Simulation summary

Calculations on Hf2WN3 [No. 71] (with the lattice vectors of Hf2CrN3) with LDA yield a calculated band gap of 0.00 eV.

With evGW@r2SCAN, we obtain for Cs2NaInH6 [No. 225] (under 4.5 GPa pressure) a calculated band gap of 3.93 eV.

Calculations on BaAu2SnTe2Se2 [C2] with PBEsol (remark: doubtful: it relaxed to a cell whose proportions differ from the given one's by over 8%) yield a calculated smallest direct gap of 0.078 eV.

Calculations on SrPb4S5 [No. 71] with LDA yield a hole mass (harmonic mean over directions) of 0.175 m_e.

Calculations on Co6Zn3Si2Ge [No. 65] (biaxially strained by +2% in the (001) plane) with r²SCAN yield a lowest optical phonon at the zone centre (negative if imaginary) of 116.1 cm⁻¹.

Calculations on CaV2O6 [No. 12] with PBEsol yield a volume of 14.5 Å³ per atom.

Calculations on RuRh2Pt [P4/mmm] with PBEsol yield a density of states within about 0.2 eV of the Fermi level of 0.999 states/eV per atom, a mean Fermi velocity of 5.010 10⁵ m/s, a shear modulus (Hill average) of 169.3 GPa, a Young's modulus (Hill average) of 428.8 GPa, an elastic constant C11 of 596.8 GPa and an elastic constant C12 of 121.2 GPa.

Calculations on Cd3Zn2S4Se [R3m] with HSE06 yield a calculated smallest direct gap of 1.733 eV.

With PBEsol, we obtain for Y2ScAlN4 [No. 160] a volume of 12.0 Å³ per atom.

As measured, BN (R3m) has an optical gap of 5.95 eV (3-layer polytype, 8 K, micro-photoluminescence). Calculations on r-BN [R3m] with DD-RSH-CAM yield a calculated band gap of 6.45 eV.

Calculations on In2Ga3P2As3 [No. 44] (under biaxial strain of +2% in the (001) plane, other dimensions fixed) with HSE06 yield a calculated smallest direct gap of 0.854 eV, an energy relative to the unstrained cell of 9.119 meV/atom and a mean in-plane stress, positive in tension of 2.913 GPa.

Calculations on AgZnHgI5 [No. 1] with PBEsol yield a hole mass (harmonic mean over directions) of 0.677 m_e, a shear modulus (Hill average) of 4.39 GPa, a Young's modulus (Hill average) of 10.53 GPa, a highest zone-centre vibration of the computed cell of 204.7 cm⁻¹, an energy of mixing from AgHg2I5 and AgZn2I5 in the P1 structure of -0.070 meV/atom and a Poisson's ratio (Hill average) of 0.199.

With PBEsol+SOC, we obtain for Fe5NiGa2 [No. 139] a magnetic moment of 1.49 μB per atom.

With LDA, we obtain for Ag4Al3 [No. 71] (under biaxial strain of +2% in the (001) plane, other dimensions fixed) a density of states within about 0.2 eV of the Fermi level of 0.282 states/eV per atom.

Calculations on TaNbCo2Ge2 [No. 115] with PBEsol+DMFT yield a largest lasting moment of a d shell in the paramagnet of 0.053 μB and a largest instantaneous moment of a d shell of 1.714 μB.

With PBEsol, we obtain for BaCu2Te2 [No. 164] a formation energy of -0.66 eV per atom.